Calculated properties

With GGA-PBEsol, we obtain for CGaHf₂ (P6₃/mmc) a room-temperature resistivity of 17.2 μΩ-cm.
With GGA-PBEsol, we obtain for Mo₂TiV (F4̄3m) a room-temperature resistivity of 12.9 μΩ-cm.
With GGA-PBEsol, we obtain for W3VC4 (Amm2) a room-temperature resistivity of 21.2 μΩ-cm.
With r2SCAN meta-GGA, we obtain for ZrNi2Si2 (I4/mmm) (-0.75% uniaxial strain along [001]) a room-temperature resistivity of 12.5 μΩ-cm.
With r2SCAN meta-GGA, we obtain for ZnScZr2 (P4mm) a room-temperature resistivity of 131.8 μΩ-cm.
Calculations on AuPtY₂ (P4/mmm) with GGA-PBEsol yield a room-temperature resistivity of 24.8 μΩ-cm.
Calculations on PtZnZr₆ (Pm3̄) with GGA-PBEsol (remark: doubtful) yield a room-temperature resistivity of 88.4 μΩ-cm.
Calculations on BaPtSn₃ (I4mm) (in the BaPtGe₃ lattice) with GGA-PBEsol yield a room-temperature resistivity of 15.7 μΩ-cm.
With r2SCAN meta-GGA, we obtain for Ca₂CuNi (Amm2) a room-temperature resistivity of 10.5 μΩ-cm.
Calculations on Cu₂HfSc₃ (P4/mmm) with GGA-PBEsol yield a room-temperature resistivity of 43.2 μΩ-cm.
Calculations on CNbTa (P2₁/m) with GGA-PBEsol yield a room-temperature resistivity of 20.5 μΩ-cm.
With r2SCAN meta-GGA, we obtain for Al₇Ir (Cmmm) a room-temperature resistivity of 14.1 μΩ-cm.
Calculations on LaPtZn₂ (R3m) with GGA-PBEsol yield a room-temperature resistivity of 39.0 μΩ-cm.
With r2SCAN meta-GGA, we obtain for GePt (P4/nmm) a room-temperature resistivity of 11.7 μΩ-cm.
With r2SCAN meta-GGA, we obtain for AsGaLa₂Ni₂ (P6̄m2) a room-temperature resistivity of 74.6 μΩ-cm.
With r2SCAN meta-GGA, we obtain for C₂GaV₄Zn (P6̄m2) a room-temperature resistivity of 40.3 μΩ-cm.
Calculations on Al₉Ta₂W (Fmmm) with r2SCAN meta-GGA yield a room-temperature resistivity of 40.1 μΩ-cm.
With r2SCAN meta-GGA, we obtain for AgHf₄Zn (P4/mmm) a room-temperature resistivity of 40.5 μΩ-cm.
With r2SCAN meta-GGA, we obtain for MoTaW₆ (P4/mmm) a room-temperature resistivity of 5.7 μΩ-cm.
With GGA-PBEsol, we obtain for LaMgY (I4mm) (remark: doubtful) a room-temperature resistivity of 145.7 μΩ-cm.
With GGA-PBEsol, we obtain for MoNW (C2/m) a room-temperature resistivity of 37.8 μΩ-cm.
Calculations on CHfNNb (Pmma) with r2SCAN meta-GGA yield a room-temperature resistivity of 36.8 μΩ-cm.
With GGA-PBEsol, we obtain for MgB (R-3m) a room-temperature resistivity of 5.9 μΩ-cm.
Calculations on W (Im-3m) (+2.25% uniaxial strain along [110]) with r2SCAN meta-GGA yield a room-temperature resistivity of 5.3 μΩ-cm. In the lab, unstrained W (bcc, Im-3m) shows a resistivity of 5.65 μΩ cm (300 K).
Calculations on Mo₂NbP₄Ta (Pmm2) with r2SCAN meta-GGA yield a room-temperature resistivity of 17.2 μΩ-cm.
With r2SCAN meta-GGA, we obtain for Cu7In (Fm-3m) (on the lattice of Pt7In) a room-temperature resistivity of 15.3 μΩ-cm.
Calculations on In₄LaY (F4̄3m) with r2SCAN meta-GGA yield a room-temperature resistivity of 40.2 μΩ-cm.
With GGA-PBEsol, we obtain for HfRuY₄ (P4/mmm) (in the Sc₄HfRu lattice) a room-temperature resistivity of 50.3 μΩ-cm.
Calculations on PdAu (R-3m) with r2SCAN meta-GGA yield a room-temperature resistivity of 4.0 μΩ-cm. Experimentally, PdAu (alloy, Fm-3m) has a resistivity of 23.53 μΩ cm (293 K, recommended value from a critical evaluation of measurements).
Calculations on Ag (Fm3̄m) with GGA-PBEsol yield a room-temperature resistivity of 1.6 μΩ-cm. In experiments on it, the resistivity is 1.59 μΩ cm (cubic, 293 K).
With r2SCAN meta-GGA, we obtain for AgLaSi (I4̄m2) a room-temperature resistivity of 108.6 μΩ-cm.
Calculations on Al₄LaNb₂ (I4/mmm) with r2SCAN meta-GGA yield a room-temperature resistivity of 70.8 μΩ-cm.